Calculated properties

LaBN2 in R-3m, rhombohedral
functional: r²SCAN
length of lattice vector a: 3.931 Å
length of lattice vector c: 15.03 Å
calculated density: 4.403 g/cc
average distance from each atom to its closest neighbor: 1.641 Å
distance from boron to the closest atom in its first coordination shell: 1.338 Å
maximum first-shell B–neighbour separation r_max: 1.338 Å

GaAl3SbAs3 in Pmm2
functional: GGA-PBEsol
remark: doubtful
hole effective mass (harmonic mean over directions): 0.324 m_0

ZnGa4As4S in R3m, rhombohedral
functional: PET-OMAD-S (machine-learned potential)
volume per atom: 22 Å³ per atom

VTiSiGe3 in C2, monoclinic
functional: PET-OMAD-S (machine-learned potential)
B0: 135 GPa

Co2Zn2Ge in P-3m1, trigonal
functional: SCAN
density of electronic states g(E) within roughly 0.2 eV on either side of the Fermi level: 0.558 states/eV per atom

SrAg2InGe in Imm2, orthorhombic
functional: GGA-PBEsol
lowest optical-branch frequency at the BZ center (negative for an imaginary mode): 61.41 1/cm

CaFeBiHfO6 in R3, rhombohedral
functional: GGA-PBEsol
remark: not the ground state
hole effective mass (harmonic mean over directions): 2.196 m_0
GH: 45.96 GPa
E_VRH: 124.1 GPa
elastic constant C11: 237.2 GPa
elastic constant C12: 133.2 GPa
elastic constant C13: 97.77 GPa

ZrGaAl2 in I4/mmm, tetragonal, under 10 GPa pressure
functional: GGA-PBEsol
lowest optical-branch frequency at the BZ center (negative for an imaginary mode): 91.17 1/cm

A15 Zr3Sn
functional: LDA
density of electronic states g(E) within roughly 0.4 eV on either side of the Fermi level: 1.245 states/eV per atom

Sr2Y in R-3m, on the lattice of Sr2Ca
functional: OFR2
density of electronic states g(E) within roughly 0.2 eV on either side of the Fermi level: 2.455 states/eV per atom
mean Fermi velocity ⟨vF⟩: 1.607 10⁵ m/s

As2OSeS in P1, triclinic, ε_biax = -2.4% in the (010) plane
functional: r²SCAN+D3(BJ)
lowest optical-branch frequency at the BZ center (negative for an imaginary mode): 51.89 1/cm

Cs4ZnP2 in R-3m, rhombohedral, ε_biax = +0.8% in the (0001) plane
functional: HSE06
theoretical lowest direct band-gap energy E_dir: 1.759 eV

germanium in I4/mmm, tetragonal
functional: Tersoff (force field)
volume per atom: 24 Å³ per atom
expt.: Ge (Fd-3m): volume 22.63 Å³/atom (298 K, diffraction)

Rh3CuIn4 in P4/mmm
functional: MACE-MPA-0 (machine-learned potential)
elastic constant C44: 56.32 GPa
Poisson's ratio from the Hill-averaged bulk and shear moduli: 0.383
polycrystalline longitudinal elastic wave velocity vl: 4.008 km/s
transverse elastic wave velocity in the polycrystal: 1.745 km/s
ΘD (elastic): 228.2 K

La2AlSi2 in Immm, orthorhombic
functional: r²SCAN+D3(BJ)
formation energy: -0.7 eV atom⁻¹

Ta4Nb in P-1
functional: LDA
density of electronic states g(E) within roughly 0.4 eV on either side of the Fermi level: 1.385 states/eV per atom